First-principles data

| Compound | Symmetry | System | Method | Remark | Result | measured |
|---|---|---|---|---|---|---|
| CsRb₂RhO₄ | I4̄m2 | -2% [001] uniaxial strain | r²SCAN | - | net spin moment 0.25 Bohr magnetons per atom | - |
| Ga₆P₂AsSb₃ | P3m1 | - | GGA-PBEsol | - | ΔE_f -0.17 eV/atom | - |
| RuIn₃ | P4₂/mnm | - | r²SCAN | - | C33 121.9 GPa; C44 65.84 GPa; VRH Poisson's ratio 0.261; polycrystalline longitudinal sound velocity 4.492 km s⁻¹; transverse wave speed c_T in a polycrystalline solid 2.554 km s⁻¹; Θ_D (elastic) 299.5 K | Debye temperature = 258 K (single crystal, calorimetric, specific heat) |
| MnFeCoNi | I4̄m2 | - | GGA-PBEsol | - | calculated band gap 0.00 eV | - |
| K2TlInSb2 | Cm | - | DFT-LDA | - | G_H 7.41 GPa; E_VRH 20.07 GPa; VRH Poisson's ratio 0.355; polycrystalline longitudinal sound velocity 2.518 km s⁻¹; transverse wave speed c_T in a polycrystalline solid 1.194 km s⁻¹; Θ_D (elastic) 123.3 K | - |
| Ni₂AuAl₅ | P2 | - | r²SCAN | - | ΔE_f -0.31 eV/atom | - |
| InGa₂NAsP | Pm | Pm ordering, 56% unlike pairs | GGA-PBEsol | - | ΔE_f -0.21 eV/atom | - |
| SeBr3 | Cm | on the lattice of TeBr3 | TASK | doubtful | hole eff. mass (directional harmonic avg.) 3.867 mₑ | - |
| Ta₂CoAl₄ | Cm | - | GGA-PBEsol | - | volume per atom 15.0 Å³/atom | - |
| PdPtNi₄B₂ | Amm2 | (001) biaxial strain, ε = +1.6% | GGA-PBEsol | - | average DOS within approximately ±0.2 eV of the Fermi level 0.693 states/eV per atom; strain energy 4.879 meV per atom; average in-plane normal stress (+ tensile, − compressive) 4.721 GPa | - |
| Mn2Zr2CGe2 | I4/mmm | - | RPA@PBEsol | doubtful: it includes the strain energy of another functional's geometry | ΔE_f -0.61 eV/atom | - |
| ZrSn₂S₆ | P3̄1m | P3̄1m ordering, 33% unlike pairs | DFT-LDA | doubtful: it includes the strain energy of another functional's geometry | total energy with respect to the P3̄1m configuration with 67% unlike-atom pairs -53.32 meV per atom | - |